Re₆PdAl₃ (No. 123)
functional: PBE
cell volume per atom: 14.7 Å3/atom

Tl₂Lu₃AsTe₄ (No. 166)
functional: r²SCAN+rVV10
cell volume per atom: 30.6 Å3/atom

ReBe₂₀B₂ (No. 227)
functional: r²SCAN
cell volume per atom: 7.9 Å3/atom

LiNbO₃ (lithium metaniobate) (No. 107)
functional: r²SCAN
cell volume per atom: 14.5 Å3/atom
experimental value: LiNbO3 (R3c): volume 10.62 Å³/atom (293 K, diffraction)

Ba₂VSi₂O₇Te (No. 32)
functional: r²SCAN+U
cell volume per atom: 15.9 Å3/atom

glaserite-type Cs₃NaMo₂O₈
functional: r²SCAN
cell volume per atom: 20.5 Å3/atom

Sb₂O₃ (antimony sesquioxide) (No. 36)
functional: PBE
cell volume per atom: 20.9 Å3/atom
experimental value: Sb2O3 (Fd-3m): volume 17.34 Å³/atom (diffraction)

Ta₃CoB₆ (No. 59)
functional: PBE
cell volume per atom: 9.4 Å3/atom